First-principles data

RbP3 (rubidium phosphide) (No. 140) was studied in LDA, where its volume equals 29.4 Å³ per atom.
MoGaO4 (molybdenum gallium oxide) (No. 109) was studied in PBEsol, where its volume equals 10.6 Å³ per atom.
Within WC, In4P2AsSb (No. 156) is found to have a volume of 28.7 Å³ per atom.
Within PET-OMAD-S (machine-learned potential), HgPbS2 (mercury lead sulfide) (No. 115) (at 0.5 gigapascals) is found to have a volume of 29.4 Å³ per atom.
Within r2SCAN, ordered BaSe0.25Te0.75 (No. 47) (-0.8% equibiaxial strain in (001)) is found to have a volume of 41.8 Å³ per atom.
Within r²SCAN-L, LiGaO2 (R-3m) is found to have a volume of 10.8 Å³ per atom. In experiments on LiGaO2 (Pna21), the volume is 10.75 Å³/atom (diffraction).
Within PET-OMat-S (machine-learned potential), GaAl5P6 (gallium aluminum phosphide) (No. 115) (at 4 gigapascals) is found to have a volume of 20.0 Å³ per atom.
Within r2SCAN, LaEr2NC2 (No. 164) is found to have a volume of 16.5 Å³ per atom.